Experimentally, HfSi (Pnma) has a = 6.889, b = 3.772, c = 5.223 Å (diffraction, on the paper's own axes). At the rev-vdW-DF2 level, FeB-type hafnium monosilicide shows a lattice parameter a of 6.876 Å, a b lattice parameter of 3.776 Å and a unit-cell edge length c of 5.231 Å.

Experiment gives CrCl2 (Pnnm) a formation enthalpy of -94.5 kcal/mol (orthorhombic, 298 K). At the BLYP level, chromium dichloride (CrCl₂) [Pnnm] (remark: it relaxed far from the starting structure) shows an E_f of -1.1 eV atom⁻¹.